First-principles data

crystal; space group; case; functional; volume [Å³/atom]; experimental value
NbCr2C2; R-3m; +1.5% uniaxial strain along [1-100]; AM05; 10.4; -
monoclinic S4SnW; Cm, monoclinic; -; optB88-vdW; 21.9; -
hexagonal NaPbSb; P6_3mc, hexagonal; -; PBEsol; 31.6; -
tetragonal CrCuGa2Rh4; P4/mmm, tetragonal; at 7.5 gigapascals; r2SCAN; 12.8; -
orthorhombic Cu2GeHgS2Se2; Fmm2, orthorhombic; -; HSE06; 21.8; -
K4H2SeSI2; Pm; -; TM; 31.0; -
monoclinic LuO4W; P2/c, monoclinic; at 5 gigapascals; r2SCAN; 11.4; -
CuAg3Ge2S4Te2; P1; -; MACE-MPA-0 (machine-learned potential); 24.8; -
orthorhombic Hg5S3Te2; Imm2, orthorhombic; -; BEEF-vdW; 31.7; -
Ag2VPO6; C2/m; at 4 GPa; MACE-MPA-0 (machine-learned potential); 12.4; Ag2VPO6 (C2/m) at ambient pressure: volume 12.33 Å³/atom (diffraction)
orthorhombic Ni2SnZr2; Cmmm, orthorhombic; -; SevenNet-l3i5 (machine-learned potential); 17.7; Ni2SnZr2 (P4/mbm): volume 17.05 Å³/atom (diffraction)
GdTaO4; P2/c; -1% biaxial strain in the (001) plane; HSE06; 12.5; unstrained GdTaO4 (P2/c): volume 12.61 Å³/atom (diffraction)